Calculated properties

Ni5Sn in Cmmm, No. 65, (100) surface plane, 3.7 Å film; MACE-MPA-0 (machine-learned potential); surface energy: 1.74 J/m2
chalcopyrite zinc tin phosphide; WC; calculated widest gap near the Fermi level: 0.896 eV; calculated gap between filled and empty levels: 0.896 eV; vs experiment: band gap 1.45 eV (298 K)
α-V2O5 in Pmmn, Y substituting for V, 1 in 8; r2SCAN+D3(BJ)-ATM; calculated widest gap near the Fermi level: 1.528 eV; calculated gap between filled and empty levels: 1.528 eV; vs experiment: undoped V2O5 (Pmmn): band gap 2.2 eV
Ta3V3Rh2 in R32, No. 155, (10-10) surface plane, 10.0 Å film; hybrid DFT (HSE06); work function: 4.01 eV
HfRhAs in P-62m, No. 189, (10-10) surface plane, 11.4 Å film; r2SCAN+D3(BJ)-ATM; work function: 3.76 eV
Ca2Zn2Bi3 in P-1, No. 2, neutral Ca-on-Zn antisite defect (site 2 of 2), 28-atom cell; DFT (r2SCAN); mean outward shift of the defect site's first shell of neighbours: 0.209 Å; largest shift of a host atom: 0.404 Å
VPdAu in I4mm, (110) surface, 7.8 Å film; DFT-LDA; density of states within about 0.2 eV of the Fermi level: 0.940 states/eV per atom; spin polarisation near the Fermi level: 22.31 %; largest spin moment on one atom: 1.923 μB
La2Zn6Ge3 in P-62m, No. 189, (10-10) surface plane, 19.7 Å film; HSEsol (remark: doubtful: it includes the strain energy of another functional's geometry); surface energy: 1.22 J/m2
La2ZnGa2 in C2/m, neutral H interstitial, 30-atom cell; DFT (r2SCAN); largest shift of a host atom: 0.172 Å
RuCu4Al5 in Cm, No. 8, neutral H interstitial defect, 30-atom cell, from the pure elements; r2SCAN+rVV10; formation energy: 0.05 eV
stishovite (SiO2) in P42/mnm, Pb substituting for Si, 1 in 16; HSEsol; calculated widest gap near the Fermi level: 5.620 eV; calculated gap between filled and empty levels: 5.620 eV; vs experiment: undoped SiO2 (P42/mnm): optical gap 8.75 eV (single crystal, 290 K, optical absorption threshold)
Mg2LaPd in Cmcm, No. 63, (100) surface plane, 10.7 Å film; PET-MAD-S 1.6 (machine-learned potential); surface energy: 1.00 J/m2
Sr2CaCu2 in P4/mbm, No. 127, neutral B interstitial defect, 30-atom cell, from the pure elements; DFT (PBEsol); formation energy: 1.09 eV
Sr2Ni4SnSb3 in P-4m2, No. 115, neutral Sn-on-Sr antisite defect, 30-atom cell, from the pure elements; N12 (remark: doubtful: it includes the strain energy of another functional's geometry); formation energy: 2.05 eV
RuPdAs in F-43m, No. 216, (110) surface plane, 8.1 Å film; DFT (PBEsol); surface energy: 1.61 J/m2
LiSrSb in P4/nmm, No. 129; DFT (r2SCAN); elastic constant C44: 27.62 GPa; Poisson's ratio (Hill average): 0.207; longitudinal speed of sound in a polycrystal: 4.037 km/s; transverse speed of sound in a polycrystal: 2.453 km/s; elastic Debye temperature: 266.2 K
Y2NiAl8 in P4/mmm, No. 123, neutral Al self-interstitial, 33-atom cell; BEEF-vdW; density of states within about 0.4 eV of the Fermi level: 0.382 states/eV per atom
Ti3Zn2Ga in P4/mmm; SevenNet-l3i5 (machine-learned potential); elastic constant C44: 61.12 GPa; Poisson's ratio (Hill average): 0.364
NaHgF3 in R3c, No. 161, (11-20) surface plane, 11.7 Å film; hybrid DFT (HSE06); surface energy: 0.28 J/m2
Mg7In2 in P-31m; DFT (r2SCAN); formation energy: -0.05 eV/atom
scheelite-type calcium molybdate in I41/a, No. 88, Na-on-Ca substitution, 1 in 8; SOGGA (remark: doubtful: it includes the strain energy of another functional's geometry); substitution energy: 5.38 eV
Pb3Sn2S2Se3 in R3m, No. 160, (11-20) surface plane, 6.3 Å film; hybrid DFT (HSE06) (remark: doubtful: the cells may differ in a second way, such as a distortion that only some of them made, so their differences needn't come from the stated change); calculated band gap: 0.91 eV
BaMgAu2Zn in I-4m2, No. 119, (100) surface plane, 8.7 Å film; DFT-LDA; work function: 2.94 eV
Ti6Al2C, film with its surfaces parallel to the (111) planes, about 14 Å thick (on the ordered crystal's own axes), with In for the outermost Al; DFT (r2SCAN); largest spin moment on one atom: 0.708 μB
cubic spinel zinc gallate, Ti-on-Zn substitution, 1 in 4; DFT (r2SCAN); substitution energy: -0.55 eV
W3Nb3Pt2 in P-4m2; PET-OMAD-S (machine-learned potential); volume: 16.1 Å³/atom
CaRuO3, (001) film, about 8 Å thick, with Se for the outermost O; DFT-LDA; density of states within about 0.2 eV of the Fermi level: 0.725 states/eV per atom; spin polarisation near the Fermi level: 0.68 %; largest spin moment on one atom: 0.253 μB
Li5PS4Cl2 in Amm2, No. 38, Bi-on-S substitution (4-fold site), 6.25% Bi; DFT-LDA; largest spin moment on one atom: 0.351 μB
Ag2Au6Sn in Imm2, No. 44; PBEsol+D3(BJ) (remark: doubtful: it includes the strain energy of another functional's geometry); energy of mixing from Au8Sn and Ag8Sn in the I4/mmm structure: -30.49 meV/atom
InGa6AlN8 in F-43m, No. 216; BEEF-vdW; calculated widest gap near the Fermi level: 1.347 eV; calculated gap between filled and empty levels: 1.347 eV
IrAl3 in Cmcm, No. 63, (010) surface plane, 9.5 Å film; DFT (r2SCAN); work function: 4.51 eV
Co4PdAl5 in P4/mmm, No. 123; DFT (r2SCAN); bulk modulus: 191 GPa